First-principles data

- orthorhombic Pt5NiAl6 (#65): r²SCAN density 11.82 g/cm³, mean distance to the nearest neighbour 2.583 Å, lattice constant a 4.290 Å, lattice constant b 12.88 Å, lattice constant c 6.077 Å, mean distance from the Pt site to its 8 nearest neighbours 2.639 Å
- rhombohedral V4N3 (#166): r²SCAN density 6.131 g/cm³, mean distance to the nearest neighbour 2.002 Å, lattice constant a 2.906 Å, lattice constant c 27.30 Å, mean distance from the V site to its first shell of neighbours 2.030 Å
- trigonal NaLuTe2 (#156), P3m1 ordering, 25% unlike pairs: r²SCAN density 6.200 g/cm³, mean distance to the nearest neighbour 3.059 Å, lattice constant a 4.173 Å, lattice constant c 32.19 Å
- orthorhombic Ag3Ge (#59): r²SCAN density 9.474 g/cm³, mean distance to the nearest neighbour 2.856 Å, lattice constant a 4.714 Å, lattice constant b 5.892 Å, lattice constant c 5.001 Å, mean distance from the Ag site to its 12 nearest neighbours 2.908 Å
- CrVO4-type gallium phosphate: r²SCAN density 4.425 g/cm³, mean distance to the nearest neighbour 1.589 Å, lattice constant a 5.188 Å, lattice constant b 7.677 Å, lattice constant c 6.207 Å, mean distance from the Ga site to its 6 nearest neighbours 1.996 Å; vs experimental value: GaPO4 (trigonal (quartz form), P3121): density = 3.54 g/cm³ (X-ray density)
- monoclinic Zr2Au4Ag3 (#12): r²SCAN density 13.10 g/cm³, mean distance to the nearest neighbour 2.857 Å, lattice constant a 8.931 Å, lattice constant b 4.249 Å, lattice constant c 8.859 Å, β of the conventional cell 102.7 °
- MoTiSe4 (C2/m): r2SCAN+rVV10 density 6.018 g/cm³, mean distance to the nearest neighbour 2.541 Å, lattice constant a 13.82 Å, lattice constant b 3.428 Å, lattice constant c 5.929 Å, β of the conventional cell 115.4 °
- tetragonal Ga5N2P2Sb (#119): r²SCAN density 5.239 g/cm³, mean distance to the nearest neighbour 2.192 Å, lattice constant a 3.645 Å, lattice constant c 26.74 Å
- orthorhombic ordered Ba0.75Ca0.25S (#51): HSE06 density 3.923 g/cm³, mean distance to the nearest neighbour 3.023 Å, lattice constant a 6.278 Å, lattice constant b 6.273 Å, lattice constant c 12.47 Å
- hexagonal TiPd3SiGe (#187): r²SCAN density 8.717 g/cm³, mean distance to the nearest neighbour 2.575 Å, lattice constant a 4.356 Å, lattice constant c 5.422 Å, mean distance from the Pd site to its first shell of neighbours 2.809 Å
- tetragonal NbW8 (#139): r²SCAN density 17.85 g/cm³, mean distance to the nearest neighbour 2.739 Å, lattice constant a 9.557 Å, lattice constant c 3.186 Å, mean distance from the Nb site to its 8 nearest neighbours 2.779 Å
- tetragonal Hf4CoP (#124): r²SCAN density 12.55 g/cm³, mean distance to the nearest neighbour 2.669 Å, lattice constant a 6.285 Å, lattice constant c 5.385 Å, mean distance from the Hf site to its 15 nearest neighbours 3.120 Å
- monoclinic Ti5Cd2 (#12): r²SCAN density 6.149 g/cm³, mean distance to the nearest neighbour 2.850 Å, lattice constant a 9.670 Å, lattice constant b 3.989 Å, lattice constant c 6.550 Å, β of the conventional cell 97.12 °
- rhombohedral BiVF6 (#148): HSE06 density 4.494 g/cm³, mean distance to the nearest neighbour 1.985 Å, mean distance from the V site to its 6 nearest neighbours 1.945 Å
- CoB (Pnma): r²SCAN density 7.666 g/cm³, mean distance to the nearest neighbour 1.950 Å, lattice constant a 5.114 Å, lattice constant b 3.044 Å, lattice constant c 3.881 Å, mean distance from the Co site to its 6 nearest neighbours 2.089 Å; vs experimental value: density = 7.32 g/cm³ (theoretical density), a = 5.247, b = 3.045, c = 3.954 Å (Guinier powder XRD, on the paper's own axes)
- triclinic Ag2AlFeCl6I2 (#1), AFM, alternating (010) planes: r²SCAN density 3.348 g/cm³, mean distance to the nearest neighbour 2.308 Å